| Formula | Symmetry | System | Functional | Remark | Cell volume per atom [Å³/atom] | observed |
|---|---|---|---|---|---|---|
| ordered GaP0.6As0.4 | C2 | - | r2SCAN meta-GGA | - | 21.2 | - |
| ordered Pt3In0.5Al0.5 | P4/mmm | - | r2SCAN-L | - | 15.8 | - |
| FeAu | P4/mmm | - | PET-OMat-S (machine-learned potential) | - | 15.2 | - |
| Pd3Ag2 | P4/mmm | +1% biaxial strain in the (001) plane | HSE06 hybrid DFT | - | 16.0 | - |
| Sn2Cd2SeTe3 | I4/mmm | - | r2SCAN meta-GGA | - | 28.8 | - |
| cubic PbVO3 | - | - | r2SCAN+rVV10 | - | 11.5 | PbVO3 (P4mm): volume = 13.53 Å³/atom (300 K, diffraction) |
| Zr3Ir2PdAl3 | P-62m | - | r2SCAN meta-GGA | - | 17.4 | - |
| Ca2TaIr4Si3 | P-4m2 | - | MS-B86bl | - | 17.6 | - |
| KO (potassium peroxide) | Cmce | - | GGA-PBEsol | - | 18.6 | volume = 19.10 Å³/atom (diffraction) |
| KC2N2I | C2/m | - | mBEEF | - | 25.9 | - |
| Pt3FeNi4 | Pmm2 | - | HSE06 hybrid DFT | doubtful | 13.2 | - |
| V6MnRu | P4/mmm | - | SevenNet-0 (machine-learned potential) | - | 13.0 | - |
| Li3BiO4 | I-43m | - | GGA-PBEsol | - | 10.2 | - |
| NbWPd8 | P4/m | - | MACE-MPA-0 (machine-learned potential) | - | 15.5 | - |
| TaAs (tantalum arsenide) | Fm-3m | - | PET-OMAD-S (machine-learned potential) | - | 17.7 | - |
| Sc2GeO4 | R-3m | - | GGA-PBEsol | - | 13.2 | - |